Simulation summary

At the HISS level, SrMnGe (P4/nmm) shows a density of electronic states g(E) within roughly 0.2 eV on either side of the Fermi level of 0.307 states/eV per atom, a spin polarization around the Fermi energy of -9.76 % and a maximum spin magnetic moment on a single atom of 4.130 μ_B. As measured, it has an ordered moment of 3.29 μB (powder, for Mn, neutron diffraction).
At the r2SCAN+D3(BJ) level, Zr$_{3}$Se$_{5}$Te (R3) (ε$_{biax}$ = -4.5% in the (0001) plane) shows a lattice strain perpendicular to the (0001) planes of 1.922 %.
According to r2SCAN+rVV10, SnZnSSe (P3m1) has a lattice parameter a of 3.858 Å, a c-axis length of 15.87 Å, a mass density of 4.791 g/cm3, a nearest-neighbor distance averaged over all atoms of 2.482 Å, a distance from selenium to the closest atom in its first coordination shell of 2.697 Å and a distance from selenium to the furthest atom in its first coordination sphere of 2.698 Å.
According to HSE06, ScCoAlGa (Cmc2$_{1}$) has a ΔH$_{f}$ of -0.44 eV per atom.
At the PBEsol level, NbMoW$_{2}$Ru$_{4}$Co$_{8}$ (I4mm) shows a ΔH$_{f}$ of -0.07 eV per atom.
At the HSE06 level, B$_{6}$PBi$_{3}$Sb$_{2}$ (P3m1) (+1.6% axial strain in the [1$\bar{1}$00] direction) shows a computed minimum direct band gap of 0.441 eV, a strain-induced change in total energy of 2.808 meV atom⁻¹ and a stress along the uniaxial loading direction (positive for tension) of 3.264 GPa.
According to r²SCAN, Pb$_{3}$Hg$_{2}$S$_{5}$ (I4/mmm) (remark: doubtful: the gap is so narrow that the bands may be inverted) has an electron band mass of 0.21 m0.
According to PBEsol, TiRh$_{3}$ (Pm$\bar{3}$m) has a V/N of 13.7 Å³/atom. When it is measured, the volume is 13.96 Å³/atom (diffraction).
At the PBEsol level, MgZnSSe (Pm) (ε$_{biax}$ = +1.6% in the (001) plane) shows a V/N of 22.9 Å³/atom.
At the PET-MAD-S 1.6 (machine-learned potential) level, Ag$_{2}$GaSbSe$_{4}$ (Cmme) shows a bulk modulus B$_{0}$ of 63 GPa.
At the PET-OMAD-S+D3(BJ) (machine-learned potential) level, Cs$_{4}$K$_{2}$SbP (P$\bar{6}$m2) (ε = +2% along [0001], all other strain components zero) shows a strain-induced change in total energy of 1.474 meV atom⁻¹ and a stress along the uniaxial loading direction (positive for tension) of 0.558 GPa.
According to HSE06, Co$_{4}$Pd$_{3}$Ni$_{3}$ (P3m1) (-1% axial strain in the [11$\bar{2}$0] direction) has a total magnetic moment per atom of 1.13 μ_B/atom.